DFT results

Q: What does DFT (LDA) give for In5AlAs2Sb4 [P3m1] (+2% biaxial strain in the (0001) plane)?
A: The computed VBM–CBM gap is 0.00 eV.

Q: What does DFT (LDA) give for KRbLaYTe4 [P2/m]?
A: The computed VBM–CBM gap is 1.21 eV.

Q: What does r2SCANh give for Pb2Sn2HgSe5 [Cm] (on the lattice of Pb2Sn2HgS5)?
A: The computed VBM–CBM gap is 0.62 eV.

Task: estimate the hybrid DFT (HSE06) result for ZrNbN2 [P4/mmm] (+1.12% shear strain between [110] and [001]).
Answer: computed VBM–CBM gap 0.00 eV

Task: estimate the MVS result for MgCdZnS3 [P3m1] (-3.6% biaxial strain in the (0001) plane).
Answer: computed VBM–CBM gap 2.72 eV

Q: What does HSE12s give for Co4HfNbSi4 [Cmmm] (+2.4% uniaxial strain along [100], other dimensions held)?
A: The computed VBM–CBM gap is 0.00 eV.

Task: estimate the hybrid DFT (HSE06) result for LiCdInSe3 [P1].
Answer: computed VBM–CBM gap 2.02 eV

Q: What does PBE0 give for GaN (+2% biaxial strain in the (10-10) plane)?
A: The computed VBM–CBM gap is 3.56 eV.
In experiments on unstrained GaN (wurtzite, P63mc), the band gap is 3.4 eV (optical).

Q: What does optB88-vdW give for HfTi2S6 [R-3]?
A: The computed VBM–CBM gap is 0.24 eV.

Task: estimate the TASK result for delafossite AgAlO2 [R-3m].
Answer: computed VBM–CBM gap 2.35 eV
Measurements on it find a band gap of 3.2 eV (3-layer polytype, powder, diffuse reflectance).

Task: estimate the DD-PBE0 result for CdTa2O6 [Imm2] (on the lattice of ZnTa2O6).
Answer: computed VBM–CBM gap 4.71 eV

Q: What does DFT (r2SCAN) give for TiO2(B) [C2/m] (+1% uniaxial strain along [010], other dimensions held)?
A: The computed VBM–CBM gap is 3.14 eV.
Experiment gives TiO2 (TiO2 (B), C2/m) a band gap of 3.0 eV (n-type).

Task: estimate the v2-sregTM result for Nb4Se3S [P-6m2] (at 5 GPa).
Answer: computed VBM–CBM gap 0.00 eV

Q: What does DFT (PBEsol) give for GaBNAs [P3m1]?
A: The computed VBM–CBM gap is 0.00 eV.

Q: What does DSH give for BaPtH2 [R-3m]?
A: The computed VBM–CBM gap is 2.47 eV.

Q: What does HISS+SOC give for Zr8AgAuIn2 [C2/m]?
A: The computed VBM–CBM gap is 0.00 eV.

Q: What does optPBE-vdW give for Ru4RhAg [P-6m2]?
A: The computed VBM–CBM gap is 0.00 eV.

Q: What does DFT (PBEsol) give for Al4PNSb2 [P-4m2]?
A: The computed VBM–CBM gap is 0.00 eV.

Task: estimate the MS2 result for CuAl2AsS2 [I-4m2] (on the lattice of CuAl2AsSe2).
Answer: computed VBM–CBM gap 0.88 eV

Q: What does hybrid DFT (HSE06) give for HgZnSSe [P3m1] (+3% biaxial strain in the (0001) plane)?
A: The computed VBM–CBM gap is 0.87 eV.

Q: What does GW (G0W0 from r2SCAN) give for Sb4S4I3Cl [Cm] (on the lattice of Sb4Se4I3Cl)?
A: The computed VBM–CBM gap is 1.75 eV.

Task: estimate the HLE16 result for CdZrSeO6 [P312].
Answer: computed VBM–CBM gap 2.09 eV

Task: estimate the DFT (PBEsol) result for CaIrO3-type MgGeO3 (+2% biaxial strain in the (010) plane).
Answer: computed VBM–CBM gap 2.42 eV
When unstrained MgGeO3 (Pbca) is measured, the optical gap is 5.68 eV (polycrystal, 295 K, diffuse reflectance).

Q: What does SCAN give for WRu3 [Pm-3m]?
A: The computed VBM–CBM gap is 0.00 eV.